DFT results

| Compound | Space group | System | Theory | Remark | Result | lab value |
|---|---|---|---|---|---|---|
| VTe2 | R3m | - | LDA | - | N(E) within ~0.2 eV of E_F 0.905 states/eV per atom; average electron speed at the Fermi level 2.180 10⁵ m/s; DOS spin polarization near E_F -12.65 %; highest spin magnetic moment among all atomic sites 0.438 μ_B | - |
| CdRuPdIn | F-43m | - | HSE06 | - | formation energy per atom -0.24 eV per atom | - |
| NaAlSi | P4/nmm | - | WC | - | atomic volume 20.7 Å^3/atom | volume 21.03 Å³/atom (diffraction) |
| cinnabar (HgS) | P3_221 | +2% biaxial strain in the (0001) plane | rev-vdW-DF2 | without LO-TO splitting | highest Γ-point phonon frequency 325 cm^-1 | unstrained HgS (cinnabar, P3121): highest zone-centre phonon 347.6 cm⁻¹ (powder, Raman spectroscopy) |
| Tl6AsPO8 | P3 | - | PBEsol | - | formation energy per atom -1.30 eV per atom | - |
| ordered GaP0.5Sb0.5 | C2/m | - | PET-OMAD-S (machine-learned potential) | doubtful; without LO-TO splitting | highest Γ-point phonon frequency 189 cm^-1 | - |
| NiAs-type SnCu | - | +1.2% biaxial strain in the (10-10) plane | LDA | - | N(E) within ~0.2 eV of E_F 0.337 states/eV per atom; average electron speed at the Fermi level 11.51 10⁵ m/s | - |
| Cs2MgPbS4 | I-42m | - | PET-OMAD-S (machine-learned potential) | - | wavenumber of the lowest-lying optical phonon at the Brillouin zone centre (negative if imaginary) 49.00 cm^-1 | - |
| SrIrIn2 | Cmcm | - | HSE06 | - | formation energy per atom -0.49 eV per atom | - |
| K3AuC4N4 | R3c | - | HSE06 | doubtful: the cell isn't fully relaxed | formation energy per atom -0.17 eV per atom | - |
| Ag2FeInO4 | C2/m | - | N12 | - | highest spin magnetic moment among all atomic sites 3.537 μ_B | - |
| LaYAgZn | P4mm | - | r2SCAN | - | N(E) within ~0.2 eV of E_F 0.858 states/eV per atom; average electron speed at the Fermi level 3.044 10⁵ m/s; direction-averaged ω_p 3.524 eV; Drude plasma frequency for light polarized in the basal plane 3.676 eV; c-axis Drude plasma frequency 3.197 eV; direction-averaged ρλ 15.83 10⁻¹⁶ Ω m² | - |